Computed values

Within LAK, cubic PdF2 (palladium(II) fluoride) (space group Pa-3) is found to have a calculated energy band gap of 0.0 eV.

orthorhombic Pd2Cu7Sn3 intermetallic (space group Imm2) (lattice fixed to that of Ni2Cu7Sn3) was studied in HISS, where its calculated energy band gap equals 0.0 eV.

Within HSE06+D3, fcc argon is found to have a calculated energy band gap of 10.2 eV. Measurements on it find a band gap of 14.15 eV.

Within HSE06, trigonal Sn5Ge10Pb (space group P3m1) ((0001) plane strained biaxially by +2%) is found to have a calculated energy band gap of 0.0 eV.

SrMoFeP2 (space group I-4m2) was studied in PBEsol+DMFT, where its calculated energy band gap equals 0.0 eV.

Within sX-LDA, NaLaZr2O6 (space group R3) (-2.25% uniaxial strain along [1-100]) is found to have a calculated energy band gap of 5.3 eV.

rhombohedral scandium indium sulfide ScIn3S6 (space group R-3) was studied in HSE12s, where its calculated energy band gap equals 2.3 eV.

tetradymite (Bi2Te2S) was studied in HSE06+D3, where its calculated energy band gap equals 0.7 eV. Experiment gives Bi2Te2S (R-3m) a band gap of 0.22 eV (polycrystal, from the Seebeck coefficient against temperature).

Within BEEF-vdW, Ba3HfZr2P6 (space group C2/m) is found to have a calculated energy band gap of 0.0 eV.

tetragonal hafnium scandium antimonide Hf3ScSb2 (space group P-4m2) was studied in HSE06, where its calculated energy band gap equals 0.0 eV.

orthorhombic strontium lead sulfide Sr2PbS3 (space group Immm) was studied in HSE06, where its calculated energy band gap equals 2.9 eV.

Within PBEsol, triclinic Zn2CdHg2Se2Te3 (space group P1) (ordered, space group P1, 59% unlike pairs) (remark: doubtful: the gap is so narrow that the bands may be crossed or inverted) is found to have a calculated energy band gap of 0.1 eV.